DFT results

Crystal; Symmetry; System; Functional; Calculated band gap [eV]; expt.
fergusonite yttrium niobate; C2/c; +2.25% uniaxial strain along [001]; r2SCAN+rVV10; 4.07; unstrained YNbO4 (monoclinic fergusonite, C2/c): band gap 4.56 eV (powder, 300 K, diffuse reflectance)
ZrTaC2; R-3m; -1.2% uniaxial strain along [0001]; r2SCAN+rVV10; 0.00; -
Cd2SSe; C2; -; DFT (LDA); 0.59; -
Si4GeC3; P-43m; +2% uniaxial strain along [111]; PW91; 0.00; -
Al2B4N5As; Cm; -; DFT (PBE); 0.00; -
hafnium titanate; C2/m; -; optB86b-vdW+U; 3.19; HfTiO4 (orthorhombic, Pbcn): optical gap 3.42 eV (film, annealed, indirect allowed transition, XPS Hf:Ti 0.38:0.62, optical absorption)
β-Si3N4; P63/m; +2.4% biaxial strain in the (0001) plane, other dimensions held; DFT (PBE); 4.14; unstrained Si3N4 (amorphous): band gap 5.0 eV (approximate value)
GeSnSTe; R3m; -; PBE0@PBE; 1.10; -
InGa2P2As; Imm2; +1.2% uniaxial strain along [100]; HSE06@PBE; 1.52; -
zinc metasilicate; R32; +1% biaxial strain in the (0001) plane; DFT (PBEsol); 2.90; -
Mg2CdZnS4; Pm; +2.25% biaxial strain in the (010) plane, other dimensions held; HSE06@PBE; 2.93; -
Ga3AlP2As2; P-4m2; -; PBEsol0; 2.56; -